DFT results

Task: estimate the PET-OMAD-S (machine-learned potential) result for hexagonal NaNbS2 (P63/mmc).
Answer: shear modulus (Hill average) 47.22 GPa, Young's modulus (Hill average) 117.6 GPa, elastic constant C11 154.9 GPa, elastic constant C12 58.05 GPa, elastic constant C13 34.94 GPa and elastic constant C33 134.0 GPa

Q: What does G0W0+BSE give for cubic Sr2InTaO6 (Fm-3m)?
A: The binding energy of the lowest direct exciton is 1.218 eV, the energy of the lowest bright exciton is 5.417 eV and the refractive index at 589 nm with excitons is 2.052.

Task: estimate the WC result for A15 V3Ir (Pm-3n) ((111) in-plane biaxial strain of +3.6%).
Answer: calculated band gap 0.00 eV
Experiment gives unstrained V3Ir (A15, Pm-3n) a band gap of 0 eV (a metal, no gap).

Task: estimate the optB88-vdW result for hexagonal ScZr2Al6 (P6/mmm).
Answer: density of states within about 0.2 eV of the Fermi level 0.373 states/eV per atom

Q: What does HSE06 give for trigonal Li2LaS3 (P-3m1)?
A: The calculated band gap is 0.00 eV.

Task: estimate the PBEsol result for LaAl2LuO6 (P3m1).
Answer: static dielectric constant 16.3

Q: What does r²SCAN give for orthorhombic ordered Ge0.25Sn0.625Si0.125 (Cmm2) ((001) in-plane biaxial strain of +3%, no out-of-plane cell relaxation)?
A: The mean distance to the nearest neighbour is 2.672 Å, the shortest distance from Si to its first shell of neighbours is 2.679 Å and the longest distance from Si to its first shell of neighbours is 2.683 Å.

Q: What does PBEsol give for C40 tantalum digermanide (pressure: 10 GPa)?
A: The density of states within about 0.2 eV of the Fermi level is 0.358 states/eV per atom.

Q: What does AM05 give for trigonal WV3N4 (P3m1) (remark: doubtful: it includes the strain energy of another functional's geometry)?
A: The formation energy is -0.70 eV/atom.

Q: What does PET-OMAD-S (machine-learned potential) give for chalcopyrite silver aluminum sulfide (I-42d)?
A: The volume is 20.7 Å³/atom.
As measured, it has a volume of 20.80 Å³/atom (diffraction).

Q: What does WC give for delafossite PdCoO2 (R-3m)?
A: The volume is 10.2 Å³/atom.

Q: What does PET-OMat-S+D3(BJ) (machine-learned potential) give for rhombohedral CaAgSCl (R-3m)?
A: The formation energy is -1.60 eV/atom.

Q: What does LDA give for CrIrAu2 (P4/mmm)?
A: The net magnetic moment is 0.80 μB/atom.

Task: estimate the r²SCAN result for tetragonal Sr3PbSe4 (P4/mmm) ((001) in-plane biaxial strain of +0.5%).
Answer: calculated smallest direct gap 1.649 eV

Task: estimate the r²SCAN+D3(BJ)-ATM result for tetragonal ScRhIn5 (P4/mmm).
Answer: volume 21.5 Å³/atom

Q: What does r²SCAN+rVV10 give for monoclinic CdAu2F8 (C2/m) (using the MgAu2F8 cell parameters)?
A: The lowest optical phonon at the zone centre (negative if imaginary) is -65.17 cm⁻¹.

Task: estimate the rMS-RPBEl result for tetragonal LiAgB2S4 (I-4).
Answer: volume 15.8 Å³/atom

Q: What does PBEsol give for cubic aluminum niobate (F-43m)?
A: The lowest optical phonon at the zone centre (negative if imaginary) is 45.38 cm⁻¹, the mean electronic relative permittivity is 2.314, the long-wavelength refractive index (mean over directions) is 1.521 and the birefringence (extraordinary less ordinary index) is 0.000.

Q: What does r²SCAN give for monoclinic ordered MgSiP0.5Sb0.5As (C2) ((001) in-plane biaxial strain of +3%, no out-of-plane cell relaxation)?
A: The energy relative to the unstrained cell is 19.19 meV/atom and the mean in-plane stress, positive in tension is 3.982 GPa.

Task: estimate the PBEsol result for Ga2B4As3Sb3 (P3m1).
Answer: volume 18.6 Å³/atom

Task: estimate the HSE06 result for trigonal PdZn2 (P-3m1) (remark: without LO-TO splitting).
Answer: highest zone-center phonon frequency 196 cm-1

Task: estimate the PBEsol result for trigonal Al6P2AsSb3 (P3m1) ((11-20) in-plane biaxial strain of +3%).
Answer: volume 26.1 Å³/atom

Q: What does HSE06 give for orthorhombic AgAl7 (Cmmm)?
A: The volume is 16.5 Å³/atom.

Task: estimate the PBEsol result for trigonal SnGe4Pb (P3m1).
Answer: elastic constant C33 97.74 GPa, elastic constant C44 25.81 GPa, Poisson's ratio (Hill average) 0.271, longitudinal speed of sound in a polycrystal 3.782 km/s, transverse speed of sound in a polycrystal 2.121 km/s and elastic Debye temperature 232.4 K

Task: estimate the r²SCAN result for tetragonal CaPtZn2 (P4/mmm).
Answer: resistivity times mean free path, ρλ (along c) 9.783 10⁻¹⁶ Ω m²

Task: estimate the LDA result for orthorhombic ordered Hf0.125Ti0.125Zr0.75 (Cmmm).
Answer: density of states within about 0.2 eV of the Fermi level 1.572 states/eV per atom

Q: What does r²SCAN give for trigonal ordered Mg0.125Zn0.875S0.625Se0.375 (P3m1)?
A: The mean electron effective mass is 0.18 m_e.

Task: estimate the LDA result for Ta10AgAu (C2/m).
Answer: density of states within about 0.4 eV of the Fermi level 0.936 states/eV per atom

Q: What does HSE06 give for rhombohedral YNi2Zn (R-3m)?
A: The formation energy is -0.38 eV/atom.

Task: estimate the RPA@r²SCAN result for trigonal W2MoGeC4 (P3m1).
Answer: formation energy 0.58 eV/atom

Task: estimate the r²SCAN result for tetragonal AuNi2Sn (P4/mmm).
Answer: volume 14.4 Å³/atom

Q: What does r²SCAN+SOC give for ZrV2Ga4 (I4/mmm)?
A: The density of states within about 0.2 eV of the Fermi level is 0.332 states/eV per atom.